compound; space group; case; functional; theoretical band gap [eV]; lab value
Ga7N2P4As; R3m; -; OFR2; 0.00; -
Sc2S2O6ClF; Pm; -; HSE06; 5.34; -
AlAgO2; P63/mmc; +2% (0001) biaxial strain; r2SCAN0; 3.93; unstrained AlAgO2 (β, cristobalite type): band gap 2.83 eV
ordered SnS0.2Te0.8; C2/m; in the unit cell of Pb5STe4; PBEsol; 0.00; -
ordered Zr0.5Ti0.5PdSi; P-4m2; -; MS1; 0.87; -
ScY2Si6; P6/mmm; -; HSE06; 0.00; -
wurtzite BP; -; +2.25% (11-20) biaxial strain; DD-r2SCANH; 1.76; unstrained BP (F-43m): band gap 2.1 eV
PbNb2O6; C2/m; -; GW (G0W0@r2SCAN); 4.14; -